First-principles data

- trigonal InAgB2C2 (No. 164): PBE mean density of states in a window of roughly ±0.2 eV centred on E_F 0.176 states/eV per atom
- Ti2CGe MAX phase (No. 194): PBE (remark: doubtful) DOS at E_F 0.395 states/eV per atom
- trigonal KNiMo2O8 (No. 164): PBE+U atomic volume 17.4 Å^3/atom
- zinc blende Si0.5Ge0.5: PBE atomic volume 22.0 Å^3/atom
- FeTeO4 (Cmmm): PET-OMat-S (machine-learned potential) (remark: not the ground state) atomic volume 12.0 Å^3/atom
- zinc blende cadmium(II) selenide: r²SCAN mass per unit volume 5.529 g/cc, avg. NN distance r_NN 2.653 angstrom, a-axis length 6.126 angstrom, average distance from the Se site to its 4 nearest neighbors 2.653 angstrom; vs lab value: density 5.66 g/cm³ (zinc blende), a = 6.05 Å (β (cubic))
- monoclinic HfSi2N4 (No. 9): PBE (remark: doubtful) hole effective mass (harmonic mean over directions) 2.643 m_0
- trigonal lithium hexafluoromanganate(IV) (Li2MnF6) (No. 163): PBE atomic volume 10.8 Å^3/atom; vs lab value: Li2MnF6 (P-3m1): volume 10.44 Å³/atom (diffraction)
- tetragonal IrCuAl4 (No. 123): LDA mean density of states in a window of roughly ±0.2 eV centred on E_F 0.414 states/eV per atom
- trigonal AgCuAl (No. 156), -1.2% uniaxial strain along [0001]: PBEsol atomic volume 14.5 Å^3/atom
- tetragonal HfTi2O6 (No. 139): PBEsol mass per unit volume 7.099 g/cc, avg. NN distance r_NN 2.099 angstrom, a-axis length 3.443 angstrom, cell parameter along the c axis 14.61 angstrom, average distance from the Ti site to its 8 nearest neighbors 2.094 angstrom
- monoclinic KLiH2Te2 (No. 6), -1.6% uniaxial strain along [001]: PBE CBM effective mass 0.54 m_0